r²SCAN predicts that B3Fe10Ga (Fm-3m) has a maximum on-site magnetic moment of 2.57 Bohr magnetons, a magnetization of 1.83 T, a spin polarization ratio at the Fermi energy (absolute value) of 26 % and an energy change from FM to the most stable non-FM ordering of 163 meV per magnetic atom.
r2SCAN+U predicts that melilite-type Ba2MnO7Si2 has a maximum on-site magnetic moment of 4.08 Bohr magnetons, a magnetization of 0.00 T and an energy change from FM to the most stable non-FM ordering of -1 meV per magnetic atom. When it is measured, the ordered moment is 4.1 μB (powder, for Mn, neutron diffraction at 0.53 TN).
r²SCAN gives Nb3NiSe6 (P6322) a maximum on-site magnetic moment of 1.14 Bohr magnetons, a magnetization of 0.00 T, a spin polarization ratio at the Fermi energy (absolute value) of 0.00 % and an energy change from FM to the most stable non-FM ordering of -17 meV per magnetic atom.
r²SCAN predicts that Ce3GeTe2 (C2/m) (remark: the magnetic order is undecided) has a maximum on-site magnetic moment of 1.05 Bohr magnetons, a magnetization of 0.07 T, a spin polarization ratio at the Fermi energy (absolute value) of 17 % and an energy change from FM to the most stable non-FM ordering of -8 meV per magnetic atom.
r2SCAN+rVV10 gives Ag2MoCl6 (R-3) a maximum on-site magnetic moment of 1.47 Bohr magnetons, a magnetization of 0.11 T and an energy change from FM to the most stable non-FM ordering of 15 meV per magnetic atom.
r²SCAN gives Cu2MnSe8Ti3 (R-3m) a maximum on-site magnetic moment of 4.05 Bohr magnetons, a magnetization of 0.20 T, a spin polarization ratio at the Fermi energy (absolute value) of 86 % and an energy change from FM to the most stable non-FM ordering of 67 meV per magnetic atom.
r²SCAN predicts that Zn2Mn2Nb2O9 (P-3c1) has a maximum on-site magnetic moment of 4.10 Bohr magnetons, a magnetization of 0.00 T and an energy change from FM to the most stable non-FM ordering of -56 meV per magnetic atom.
r²SCAN gives NiO4Ta (I41md) a maximum on-site magnetic moment of 0.97 Bohr magnetons, a magnetization of 0.18 T and an energy change from FM to the most stable non-FM ordering of 28 meV per magnetic atom.
r2SCAN+U gives Cu3Mo2O9 (P-1) a maximum on-site magnetic moment of 0.71 Bohr magnetons, a magnetization of 0.00 T and an energy change from FM to the most stable non-FM ordering of -9 meV per magnetic atom. Measurements on Cu3Mo2O9 (monoclinic P2_1/m, P21/m) find an ordered moment of 0.74 μB (for Cu, 1.6 K, neutron powder diffraction).
r2SCAN+U predicts that NaGdCu6O8 (Pm-3) has a maximum on-site magnetic moment of 6.87 Bohr magnetons, a magnetization of 0.00 T and an energy change from FM to the most stable non-FM ordering of -63 meV per magnetic atom.
r²SCAN gives Ta4Ti (R-3m) (remark: the magnetic order is undecided) a maximum on-site magnetic moment of 0.36 Bohr magnetons, a magnetization of 0.07 T, a spin polarization ratio at the Fermi energy (absolute value) of 4 % and an energy change from FM to the most stable non-FM ordering of 3 meV per magnetic atom.
r2SCAN+rVV10 gives GdScO3 (gadolinium scandate) (Pnma) a maximum on-site magnetic moment of 6.85 Bohr magnetons, a magnetization of 0.00 T and an energy change from FM to the most stable non-FM ordering of -2 meV per magnetic atom.
r2SCAN+U predicts that Ni2Si(P2O7)2 (C2/c) has a maximum on-site magnetic moment of 1.73 Bohr magnetons, a magnetization of 0.00 T and an energy change from FM to the most stable non-FM ordering of -1 meV per magnetic atom.
r²SCAN predicts that Zr3Co8Ga (R3m) has a maximum on-site magnetic moment of 1.54 Bohr magnetons, a magnetization of 0.67 T, a spin polarization ratio at the Fermi energy (absolute value) of 52 % and an energy change from FM to the most stable non-FM ordering of 36 meV per magnetic atom.
r²SCAN predicts that Co8Hf3Zn (R3m) has a maximum on-site magnetic moment of 1.53 Bohr magnetons, a magnetization of 0.69 T, a spin polarization ratio at the Fermi energy (absolute value) of 55 % and an energy change from FM to the most stable non-FM ordering of 53 meV per magnetic atom.
r²SCAN predicts that Al3CoLu2 (P63/mmc) has a maximum on-site magnetic moment of 1.14 Bohr magnetons, a magnetization of 0.00 T, a spin polarization ratio at the Fermi energy (absolute value) of 0.00 % and an energy change from FM to the most stable non-FM ordering of -23 meV per magnetic atom.
r²SCAN predicts that D023 MnPd3 (I4/mmm) has a maximum on-site magnetic moment of 4.20 Bohr magnetons, a magnetization of 0.00 T, a spin polarization ratio at the Fermi energy (absolute value) of 0.00 % and an energy change from FM to the most stable non-FM ordering of -35 meV per magnetic atom. Measurements on MnPd3 (I4/mmm) find an ordered moment of 4.1 μB (tetragonal, for Mn, 77 K).
r²SCAN gives AlGe5LuMn6 (P-6m2) a maximum on-site magnetic moment of 3.15 Bohr magnetons, a magnetization of 0.00 T, a spin polarization ratio at the Fermi energy (absolute value) of 0.00 % and an energy change from FM to the most stable non-FM ordering of -12 meV per magnetic atom.
r²SCAN gives Heusler Cu2GdIn a maximum on-site magnetic moment of 7.08 Bohr magnetons, a magnetization of 0.00 T, a spin polarization ratio at the Fermi energy (absolute value) of 0.00 % and an energy change from FM to the most stable non-FM ordering of -15 meV per magnetic atom.
r2SCAN+rVV10 gives GaSr2 (Pnma) a maximum on-site magnetic moment of 0.11 Bohr magnetons, a magnetization of 0.00 T, a spin polarization ratio at the Fermi energy (absolute value) of 0.00 % and an energy change from FM to the most stable non-FM ordering of -10 meV per magnetic atom.
r²SCAN predicts that Gd2LiO6Ru (P21/c) has a maximum on-site magnetic moment of 6.85 Bohr magnetons, a magnetization of 0.00 T and an energy change from FM to the most stable non-FM ordering of -14 meV per magnetic atom.
r2SCAN+U predicts that NiTeO3 (nickel tellurite) (Pnma) has a maximum on-site magnetic moment of 1.70 Bohr magnetons, a magnetization of 0.00 T and an energy change from FM to the most stable non-FM ordering of -24 meV per magnetic atom. As measured, it has an ordered moment of 1.88 μB (for Ni, along b, 2.5 K, neutron powder diffraction).
r²SCAN gives CaO6Ru2 (P-31m) a maximum on-site magnetic moment of 1.43 Bohr magnetons, a magnetization of 0.00 T and an energy change from FM to the most stable non-FM ordering of -159 meV per magnetic atom.
r2SCAN+U predicts that CdNi2O4 (I41/amd) has a maximum on-site magnetic moment of 1.03 Bohr magnetons, a magnetization of 0.30 T and an energy change from FM to the most stable non-FM ordering of 2 meV per magnetic atom.
r2SCAN+U+rVV10 predicts that BiCl6CsMn (P312) (remark: the magnetic order is undecided) has a maximum on-site magnetic moment of 4.50 Bohr magnetons, a magnetization of 0.19 T and an energy change from FM to the most stable non-FM ordering of 0.0 meV per magnetic atom.
r²SCAN predicts that CuGaO5PrSr (Cc) (remark: 4f moments left out) has a maximum on-site magnetic moment of 0.52 Bohr magnetons and a magnetization of 0.00 T.
r²SCAN predicts that F3NaPd (P-1) has a maximum on-site magnetic moment of 1.35 Bohr magnetons, a magnetization of 0.00 T and an energy change from FM to the most stable non-FM ordering of -12 meV per magnetic atom.
r²SCAN predicts that FeNi7 (P4/mmm) has a maximum on-site magnetic moment of 3.12 Bohr magnetons, a magnetization of 1.09 T, a spin polarization ratio at the Fermi energy (absolute value) of 72 % and an energy change from FM to the most stable non-FM ordering of 34 meV per magnetic atom.
r²SCAN predicts that Ga2Mn5Si (I4/mmm) (remark: the magnetic order is undecided) has a maximum on-site magnetic moment of 3.51 Bohr magnetons, a magnetization of 0.76 T, a spin polarization ratio at the Fermi energy (absolute value) of 21 % and an energy change from FM to the most stable non-FM ordering of -60 meV per magnetic atom.
r²SCAN predicts that Cr4FeZr9 (P63/mmc) has a maximum on-site magnetic moment of 3.11 Bohr magnetons, a magnetization of 0.19 T, a spin polarization ratio at the Fermi energy (absolute value) of 19 % and an energy change from FM to the most stable non-FM ordering of -268 meV per magnetic atom.
r²SCAN gives ZrTi3 (P6/mmm) a maximum on-site magnetic moment of 0.84 Bohr magnetons, a magnetization of 0.00 T, a spin polarization ratio at the Fermi energy (absolute value) of 0.00 % and an energy change from FM to the most stable non-FM ordering of -16 meV per magnetic atom.
r²SCAN predicts that O4RuTa (Cmmm) (remark: the magnetic order is undecided) has a maximum on-site magnetic moment of 0.67 Bohr magnetons, a magnetization of 0.18 T, a spin polarization ratio at the Fermi energy (absolute value) of 80 % and an energy change from FM to the most stable non-FM ordering of 1 meV per magnetic atom.